[GGA-PBEsol] orthorhombic ordered In0.75Al0.25Sb (Pmmm, orthorhombic): mean atomic volume = 25.9 A^3/atom
[AM05+U] tetragonal ordered W0.5Mo0.5O3 (P4/mmm, tetragonal), at 8 GPa: mean atomic volume = 13.3 A^3/atom
[GGA-PBE] orthorhombic AgLiNbZr (Pmm2, orthorhombic), under biaxial strain of +2% in the (100) plane: mean atomic volume = 18.8 A^3/atom
[GGA-PBE] monoclinic AgLiNi2O4 (P2/m, monoclinic): mean atomic volume = 10.0 A^3/atom
[PET-OMAD-S (machine-learned potential)] monoclinic Ag3Cu3Sn2 (Pm, monoclinic), under biaxial strain of +3% in the (001) plane: mean atomic volume = 16.5 A^3/atom
[PET-OMat-S (machine-learned potential)] hexagonal MoN2Ti (P-6m2, hexagonal): mean atomic volume = 9.9 A^3/atom
[GGA-PBEsol] hexagonal O2SSc2 (P6_3/mmc, hexagonal), uniaxial [1-100] strain of +0.5%: mean atomic volume = 13.3 A^3/atom; vs experimental value: unstrained O2SSc2 (P63/mmc): volume 13.43 Å³/atom (diffraction)
[MACE-MPA-0 (machine-learned potential)] rhombohedral AgS2Sb (R3m, rhombohedral): mean atomic volume = 26.6 A^3/atom; vs experimental value: AgS2Sb (C2/c): volume 23.17 Å³/atom (diffraction)
[PET-MAD-S 1.6 (machine-learned potential)] YSc2AlN4 (C2), -1.5% biaxial strain in the (100) plane: mean atomic volume = 11.2 A^3/atom
[PET-OMat-S (machine-learned potential)] monoclinic FeGe2Pt (P2_1, monoclinic), under biaxial strain of +1.2% in the (001) plane: mean atomic volume = 14.9 A^3/atom
[r²SCAN] fcc Ga: mean atomic volume = 17.8 A^3/atom; vs experimental value: Ga (Cmcm): volume 18.63 Å³/atom (220 K, diffraction)
[GGA-PBE] orthorhombic Hf2O6Ti (Immm, orthorhombic): mean atomic volume = 10.4 A^3/atom
[DFT-LDA] tetragonal O3W (P4/nmm, tetragonal): mean atomic volume = 13.5 A^3/atom; vs experimental value: volume 13.83 Å³/atom (diffraction)
[GGA-PBEsol] orthorhombic AuPd5Sn2 (Amm2, orthorhombic): mean atomic volume = 16.1 A^3/atom
[DFT-LDA] WSiC2 (P3m1): mean atomic volume = 11.4 A^3/atom
[GGA-PBE] cubic Mo2Ni (Fm-3m, cubic): mean atomic volume = 15.8 A^3/atom